Computed values

| compound | space group | experiment | functional | remark | theoretical band gap [eV] |
|---|---|---|---|---|---|
| CaMgZn4N4 | P-3m1 | - | r²SCAN | - | 0.90 |
| Ga3AlSb4 | I-42m | - | HSE06 | - | 1.06 |
| calcite LuBO3 | R-3c | - | PBE0 | - | 7.65 |
| Sr4TiTa3O12 | Im-3m | - | r²SCAN | - | 0.00 |
| Cs2PbGe | I4_1cd | - | r2SCAN+rVV10 | - | 0.82 |
| BaCuScS3 | Cmcm | band gap = 2.06 eV (powder, diffuse reflection spectroscopy) | HSE06 | - | 1.76 |
| AgScP2Se6 | P-31c | - | r2SCAN+rVV10 | - | 1.73 |
| PbCdSiS4 | P2_12_12_1 | - | r2SCAN+rVV10 | - | 2.53 |
| CaMg2Pd | Cmcm | - | r²SCAN | - | 0.00 |
| NaPbZrVO6 | R3m | - | DD-RSH-CAM with spin-orbit coupling | - | 3.51 |
| MgZr4N6 | C2/m | - | r²SCAN | - | 1.12 |
| Hg3Zn3Se2S4 | P-4m2 | - | HSE06 | - | 1.27 |
| AsP | R3m | P0.5As0.5 (alloy, Cmce): band gap = 0.26 eV (absorption edge from polarised infrared reflection) | HSE06 | - | 1.56 |
| Ac2O3 | P-3m1 | - | HSE06 | - | 4.94 |
| Ti6Sn7O26 | P21/c | - | r²SCAN | - | 2.30 |
| beta-TeO2 | Pbca | optical gap = 3.7 eV (optical absorption) | HSE06+D3 | - | 3.87 |
| Ba6SrBi3F8 | Pbam | - | r2SCAN+rVV10 | - | 0.28 |
| CsMg6Al5Te14 | P1 | - | r²SCAN | - | 2.74 |
| ErOI | P4/ncc | - | HSE06 | 4f levels left out | 4.42 |
| Dy3Cu3Sb4 | I-43d | - | HSE06 | 4f levels left out | 0.60 |
| cinnabar HgTe | P3121 | HgTe (phase not stated): band gap = 0.0 eV (zero-gap material) | r²SCAN | - | 0.94 |
| CdBiSb | P1 | - | r2SCAN+rVV10 | - | 0.00 |
| orthorhombic ZnSiN2 | Pna21 | - | DD-r2SCANH with spin-orbit coupling | - | 5.57 |
| Ag2Te17 | C2 | - | HSE06 | - | 0.81 |
| HoNiP | P6_3/mmc | - | r²SCAN | 4f levels left out | 0.00 |
| pyrochlore Lu2Ti2O7 | Fd-3m | - | HSE06 | - | 4.32 |
| B3ON2F | P2_12_12_1 | - | HSE06 | - | 5.96 |
| NaBiTeSe | R3m | - | HSE06 | - | 1.73 |
| NaBC5 | P-6m2 | - | HSE06 | - | 0.64 |
| LiTiO(AsO4) | C2/c | - | HSE06+D3 | - | 4.44 |
| K3PdAu5 | P-3m1 | - | r²SCAN | - | 0.00 |
| Ga3AlO6 | Cm | Al0.5Ga1.5O3 (alloy, monoclinic beta, C2/m): band gap = 5.15 eV (film, XPS energy loss onset) | HSE06 | - | 4.57 |